DFT results

According to rev-vdW-DF2, orthorhombic OsN2Br2 in Immm, no. 71 has a ΔE_f of -0.1 eV/atom. According to r2SCAN+U, orthorhombic PtCoBa2O6 in Amm2, no. 38 has a ΔE_f of -1.8 eV/atom. According to r2SCAN meta-GGA, tetragonal Pu3K2O10 in I4/mmm, no. 139 has a ΔE_f of -2.5 eV/atom. According to HSE06 hybrid DFT, RbMo3O8 in P-3m1 has a ΔE_f of -2.0 eV/atom. At the DFT (PBE) level, UNTe in P4/nmm shows a ΔE_f of -1.2 eV/atom. According to r2SCAN meta-GGA, monoclinic SiB2O5 in Cc, no. 9 has a ΔE_f of -2.6 eV/atom. According to r2SCAN+rVV10, Ti3AsTe2 in R-3m has a ΔE_f of -0.9 eV/atom. According to r2SCAN+rVV10, tetragonal Fe2BaTe4 in I4/m, no. 87 has a ΔE_f of -0.6 eV/atom. According to r2SCAN+rVV10, trigonal Cs3Cm2Br9 in P-3m1, no. 164 has a ΔE_f of -2.1 eV/atom. According to r2SCAN meta-GGA, tetragonal Fe2SiSe4 in P-42m, no. 111 has a ΔE_f of -0.4 eV/atom. According to HSE06 hybrid DFT, orthorhombic K2SiO3 (potassium metasilicate) in Cmcm, no. 63 has a ΔE_f of -2.4 eV/atom. When K2SiO3 (phase not stated) is measured, the formation enthalpy is -372.5 kcal/mol (298 K, crystalline, from the elements). According to DFT (PBE), BaSn2P2 in R-3m has a ΔE_f of -0.5 eV/atom. According to r2SCAN meta-GGA, EuOs3B2 in P6/mmm has a ΔE_f of -0.2 eV/atom. According to HSE06 hybrid DFT, monoclinic FeCuGe2N4 in Pc, no. 7 has a ΔE_f of 0.0 eV/atom. According to DFT (PBE), orthorhombic Ti2CaO4 in Cmcm, no. 63 has a ΔE_f of -2.9 eV/atom. At the HSE06+D3 level, Cs4BiBr3 in Imma shows a ΔE_f of -1.6 eV/atom. At the r2SCAN meta-GGA level, orthorhombic Zn2AgLiF6 in Immm, no. 71 shows a ΔE_f of -2.4 eV/atom. According to r2SCAN meta-GGA, InIrS3 in P21/c has a ΔE_f of -0.6 eV/atom. According to HSEsol, trigonal CuBiTeBr2 in P3m1, no. 156 has a ΔE_f of -0.5 eV/atom. At the r2SCAN meta-GGA level, K2C2O5 in C2 shows a ΔE_f of -1.7 eV/atom. According to DFT (PBE), cubic AuBa in Pm-3m, no. 221 has a ΔE_f of -0.7 eV/atom. According to r2SCAN meta-GGA, orthorhombic yttrium chromite has a ΔE_f of -3.2 eV/atom. According to r2SCAN meta-GGA, cubic HfMnF6 in Fm-3m, no. 225 has a ΔE_f of -3.6 eV/atom. According to r2SCAN meta-GGA, cubic Be4CoCr in F-43m, no. 216 has a ΔE_f of -0.2 eV/atom. According to DFT-LDA, hexagonal GaCdY in P63mc, no. 186 has a ΔE_f of -0.6 eV/atom. According to r2SCAN+U, orthorhombic LiFeO2 (lithium iron(III) oxide) in Immm, no. 71 has a ΔE_f of -1.6 eV/atom. As measured, LiFeO2 (alloy, Fm-3m) has a formation enthalpy of -750.7 kJ/mol (solution calorimetry). According to DFT (PBE), tetragonal HgTlOF3 in P4/nmm, no. 129 has a ΔE_f of -1.2 eV/atom. At the DFT (PBE) level, Cs6BiSb in P-6 shows a ΔE_f of -0.4 eV/atom. At the r2SCAN meta-GGA level, rhombohedral Co3Mn2Sc in R-3m, no. 166 shows a ΔE_f of 0.0 eV/atom. According to r2SCAN meta-GGA, rhombohedral Cr2Ag6O9 in R-3, no. 148 has a ΔE_f of -1.0 eV/atom. According to r2SCAN+U+rVV10, hexagonal VRbCl3 in P63/mmc, no. 194 has a ΔE_f of -1.9 eV/atom. According to HSEsol, monoclinic Te2Cl (ditellurium chloride) in C2/m, no. 12 has a ΔE_f of -0.2 eV/atom.